{"formula": "monoclinic ordered Cd0.5Zn0.5Se0.75Te0.25", "sg": "C2, #5", "case": "under biaxial strain of +1% in the (001) plane, other dimensions fixed", "xc": "DFT-HSE06", "average nearest-neighbor distance ⟨dNN⟩ [Å]": 2.563, "minimum first-shell distance around Zn [Å]": 2.499, "maximum first-shell Zn–neighbour separation r_max [Å]": 2.655}
{"formula": "Ta4CoCu3Al4", "sg": "Amm2", "case": "at 10 GPa", "xc": "EAM (force field)", "volume per atom [Å³/atom]": 14.1}
{"formula": "Si6C5Sn", "sg": "P3m1", "xc": "vdW-DF-C09", "electronic DOS in a window of about ±0.4 eV centered on the Fermi energy [states/eV per atom]": 0.244}
{"formula": "cubic NiCo", "sg": "Pm-3m, #221", "xc": "SCAN+rVV10", "electronic DOS in a window of about ±0.2 eV centered on the Fermi energy [states/eV per atom]": 0.917, "mean Fermi speed [10⁵ m/s]": 3.724, "electron spin polarization in an energy window around EF [%]": -66.59, "largest local magnetic moment (spin contribution) [μB]": 1.977, "experimental value": "NiCo (Fm-3m): ordered moment 1.8 μB (for Co, neutron diffraction)"}
{"formula": "C15b MgLaNi4", "case": "under biaxial strain of +3% in the (001) plane, other dimensions fixed", "xc": "DFT-PBEsol", "electronic DOS in a window of about ±0.2 eV centered on the Fermi energy [states/eV per atom]": 1.019, "E_strain [meV atom⁻¹]": 19.71, "mean in-plane normal stress in the tension-positive convention [GPa]": 7.008}
{"formula": "orthorhombic ZrV2C", "sg": "Cmcm, #63", "case": "(010) in-plane biaxial strain of +1.2%", "xc": "DFT-r2SCAN", "volume per atom [Å³/atom]": 13.1}
{"formula": "tetragonal ditantalum silicide", "sg": "I4/mcm, #140", "case": "+1.6% [100] uniaxial strain", "xc": "PET-MAD-S 1.6 (machine-learned potential)", "E_strain [meV atom⁻¹]": 3.194, "uniaxial stress (+ tensile, − compressive) [GPa]": 4.071}
{"formula": "tetragonal TaPd6Sb", "sg": "P4/mmm, #123", "xc": "DFT-HSE06", "lowest zone-center optical phonon frequency (negative if imaginary) [cm-1]": 75.78}
{"formula": "NaAuI6", "sg": "P-1", "xc": "B1WC", "volume per atom [Å³/atom]": 42.4}
{"formula": "monoclinic carbon", "sg": "C2/m, #12", "xc": "DFT-HSE06", "volume per atom [Å³/atom]": 6.0, "experimental value": "C (Fd-3m): volume 5.67 Å³/atom (303 K, diffraction)"}
{"formula": "cubic CrMg6", "sg": "Fm-3m, #225", "xc": "PET-OMat-S (machine-learned potential)", "remark": "not the ground state", "isotropic shear modulus μ (Hill approximation) [GPa]": 20.39, "E_Hill [GPa]": 51.24, "second-order elastic constant C11 [GPa]": 47.38, "second-order elastic constant C12 [GPa]": 28.93, "second-order elastic constant C44 [GPa]": 34.40, "ν (Hill average)": 0.257}
{"formula": "Cd3Mg3S2Te4", "sg": "P3m1", "xc": "PET-OMat-S (machine-learned potential)", "second-order elastic constant C44 [GPa]": 11.13, "ν (Hill average)": 0.348, "polycrystalline longitudinal sound velocity [km s⁻¹]": 3.607, "S-wave velocity of the polycrystalline material [km s⁻¹]": 1.742, "θD^el [K]": 184.5}
{"formula": "MoNbS4", "sg": "Pmmn", "case": "on the lattice of MoReS4", "xc": "rVV10", "calculated energy band gap [eV]": 0.00}
{"formula": "CsK2Au3Sb2", "sg": "R-3m", "xc": "r2SCAN+D3(BJ)", "electron effective mass [mₑ]": 0.22}
{"formula": "tetragonal La2FeIr4Ge3", "sg": "P-4m2, #115", "xc": "DFT-r2SCAN", "remark": "not the ground state", "lowest zone-center optical phonon frequency (negative if imaginary) [cm-1]": 62.31}
{"formula": "tetragonal SrZrN2", "sg": "I-42d, #122", "case": "pressurized to 6 GPa", "xc": "DFT-HSE06", "ΔV/V [%]": -7.433}